ZnTaN₂ in P4/mmm by GGA-PBEsol -> orientation-averaged ρλ product 11.10 10⁻¹⁶ Ω m², ρ0λ within the basal plane 10.44 10⁻¹⁶ Ω m², ρ0λ along c 12.72 10⁻¹⁶ Ω m², Poisson's ratio (Hill) 0.305, longitudinal sound speed in the polycrystalline material 6.409 km s⁻¹, speed of sound (shear waves, polycrystal) 3.395 km s⁻¹
Ca3AuN in Pm-3m, -1.2% uniaxial strain along [001] by r2SCAN+SOC -> mean atomic volume 21.9 A^3/atom [experimental value: unstrained Ca3AuN (Pm-3m): volume 22.42 Å³/atom (diffraction)]
CoAl in Pmmn by GGA-PBEsol -> lowest q = 0 optical phonon frequency ν_opt (minus sign if imaginary) 132.3 cm⁻¹
NbRh2Zn in I4/mmm by RPA@r2SCAN -> formation energy -0.57 eV per atom
Ba2GaSi5In2 in Amm2 by GGA-PBEsol -> mean density of states in a window of roughly ±0.4 eV centred on EF 0.330 states/eV per atom, BaGa₃In–BaSi₃In mixing energy (I4mm endmembers as reference) 8.783 meV atom⁻¹
AgNi2Co3 in P4/mmm by vdW-DF-cx -> net magnetization 1.07 μ_B/atom
Ba₃ZrAl₂O₉ in P3̄m1 by MS-B86bl -> mean atomic volume 13.1 A^3/atom
W₂GaC in P6₃/mmc by PET-OMat-S (machine-learned potential) -> formation energy 0.06 eV per atom
HfAg₅ in P4/mmm, +2% biaxial strain in (001), no Poisson relaxation by GGA-PBEsol -> mean density of states in a window of roughly ±0.2 eV centred on EF 0.556 states/eV per atom, energy difference ΔE with respect to the unstrained lattice 10.11 meV atom⁻¹, mean in-plane stress (negative in compression) 4.338 GPa
Sr2Ni2Si5Ge in Amm2 by MACE-MPA-0 (machine-learned potential) -> formation energy -0.46 eV per atom
tetradymite (Bi2Te2S) in R-3m, +1.12% shear strain between [1-100] and [0001] by r2SCAN+rVV10 -> average nearest-neighbor distance 3.015 Å, minimum distance from Bi to its nearest neighbors 3.004 Å, longest Bi bond length in the first coordination shell 3.033 Å
YZrSb in I4/mmm by r²SCAN -> computed Eg 0.00 eV
AlB4N5 in I-4m2, at 5 GPa by GGA-PBEsol -> mean atomic volume 6.6 A^3/atom
Mg2Zn2S3Te in R3m by GGA-PBEsol -> elastic modulus C33 109.7 GPa, elastic modulus C44 9.26 GPa, Poisson's ratio (Hill) 0.361, longitudinal sound speed in the polycrystalline material 4.698 km s⁻¹, speed of sound (shear waves, polycrystal) 2.188 km s⁻¹, θD from the mean sound velocity 257.8 K
FeAl in Imma, biaxially strained by +1% in the (001) plane by HSE (remark: doubtful: it relaxed to a cell whose proportions differ from the given one's by over 8%) -> mean atomic volume 13.5 A^3/atom [experimental value: unstrained FeAl (Pm-3m): volume 12.32 Å³/atom (diffraction)]
LuWO₄ in P2/c by GGA-PBEsol -> mean density of states in a window of roughly ±0.4 eV centred on EF 0.429 states/eV per atom
CuIr3 in Cmmm, +2.4% uniaxial strain along [100] by GGA-PBEsol -> unit-cell parameter a 5.441 Å, lattice parameter b 7.555 Å, length of lattice vector c 2.666 Å, crystal density 19.40 g/cm^3, average nearest-neighbor distance 2.666 Å, minimum distance from Cu to its nearest neighbors 2.666 Å
GaBP2 in Cm by GGA-PBEsol (remark: doubtful) -> static dielectric constant κ 11.8
K3Sb in P63/mmc by BEEF-vdW -> mean atomic volume 45.6 A^3/atom [experimental value: volume 42.02 Å³/atom (diffraction)]
Ga₃NP₂ in I4̄m2, -2% strain applied along the [001] axis by CHGNet 0.3.0+D3(BJ) (machine-learned potential) -> mean atomic volume 16.9 A^3/atom
ScAlF₆ in Fm3̄m by HSE -> mean atomic volume 13.9 A^3/atom
SrAuPdSi₂ in I4̄m2 by TM -> mean atomic volume 18.7 A^3/atom
BaSi₂ in P6/mmm, +0.5% strain applied along the [112̄0] axis by LDA -> mean density of states in a window of roughly ±0.2 eV centred on EF 0.558 states/eV per atom, mean magnitude of the group velocity on the Fermi surface 5.512 10⁵ m/s, energy difference ΔE with respect to the unstrained lattice -0.011 meV atom⁻¹, uniaxial stress (+ tensile, − compressive) 0.022 GPa
TiAl3-type VPt₃, +1.5% strain applied along the [110] axis by PBEsol+DMFT -> highest long-lived on-site d-electron moment in the paramagnetic (PM) phase 0.667 Bohr magnetons, largest instantaneous d-electron local moment 1.979 Bohr magnetons, mass enhancement m*/m 1.395